Computed values

| Crystal | Space group | Functional | Result | lab value |
|---|---|---|---|---|
| Ir₄CrV₃ | Cmmm, orthorhombic | r2SCAN | site magnetic moment (max.) 2.23 μ_B; saturation magnetization 0.02 T; magnitude of the spin polarization at the Fermi level 12 % | - |
| TiAu4 | I4/m | r2SCAN | site magnetic moment (max.) 0.57 μ_B; saturation magnetization 0.00 T; magnitude of the spin polarization at the Fermi level 0.00 %; energy advantage of parallel spin alignment over the best alternative arrangement -13 meV per magnetic atom | - |
| V₅Se₂ | I4/mmm, tetragonal | r2SCAN+rVV10 | site magnetic moment (max.) 1.05 μ_B; saturation magnetization 0.02 T; magnitude of the spin polarization at the Fermi level 10 %; energy advantage of parallel spin alignment over the best alternative arrangement -6 meV per magnetic atom | - |
| CrSiTe3 | R-3 | r2SCAN+rVV10 | site magnetic moment (max.) 3.20 μ_B; saturation magnetization 0.25 T; energy advantage of parallel spin alignment over the best alternative arrangement 1 meV per magnetic atom | ordered moment 2.8 μB (rhombohedral van der Waals layered, single crystal, for Cr, 2 K, isothermal magnetization), saturation moment per atom 0.572 μB (single crystal, 2 K, SQUID magnetometry) |